DFT results

MACE-MPA-0 (machine-learned potential) gives Sc₃Ir₃Rh₃AlGa₂ (Imm2) an arithmetic mean of the Voigt and Reuss shear moduli of 77.07 GPa, an E_VRH of 203.7 GPa, a highest zone-center phonon frequency of the computed cell of 317.9 cm^-1, a formation energy referenced to the F4̄3m phases of ScIrRhGa and ScIrRhAl of -1.119 meV atom⁻¹, a Poisson's ratio (Hill) of 0.321 and a vL (polycrystal) of 5.208 km/s. evGW0@r²SCAN predicts that MgZn3Te4 (P3m1) has a theoretical bandgap energy of 2.71 eV. When MgZn3Te4 (alloy, F-43m) is measured, the band gap is 2.4 eV (UV-vis-NIR transmittance). PET-OMAD-S (machine-learned potential) predicts that La₂Pd₂GeAs (P6̄m2) (remark: without LO-TO splitting) has a maximum zone-center phonon frequency (no LO-TO splitting) of 203 cm^-1. HSE06 gives NiPt₂Au₉ (C2/m) (-1.5% biaxial strain in the (001) plane) an average volume per atom of 16.4 Å^3/atom. PBEsol predicts that InBiO₄ (C2/c) (remark: without LO-TO splitting) has a maximum zone-center phonon frequency (no LO-TO splitting) of 611 cm^-1. PBEsol predicts that Rb₂SrSnTe₄ (I4̄2m) (remark: doubtful) has an average high-frequency dielectric constant of 6.827 and a polarization-averaged long-wavelength refractive index of 2.613. LDA gives MoPt2-type VPt₂ a theoretical bandgap energy of 0.00 eV. MACE-MPA-0 (machine-learned potential) gives FeCo₂Sn₄ (I4/mmm) (remark: without LO-TO splitting) a maximum zone-center phonon frequency (no LO-TO splitting) of 196 cm^-1. r2SCAN predicts that ZrTi₂Ni₃Si₃ (P3m1) (-1.5% biaxial strain in the (0001) plane) has a total energy per atom referenced to zero strain of 7.118 meV atom⁻¹ and a mean biaxial stress (tension positive) of -5.213 GPa. r2SCAN predicts that GaAl2NAs2 (Cm) has a DOS near EF (about ±0.4 eV) of 0.080 states/eV per atom. LDA predicts that CsKLi₂Se₂ (P4mm) has a formation energy per atom of -1.36 eV atom⁻¹. r2SCAN predicts that ScTiP₂ (P4/mmm) has a ρph(300 K) in the ab plane of 42.15 μΩ cm, a phonon-limited electrical resistivity ρc at room temperature of 24.33 μΩ cm, an electron-phonon coupling constant λ of 0.568 and an average distance an electron travels between collisions at room temperature of 4.361 nm.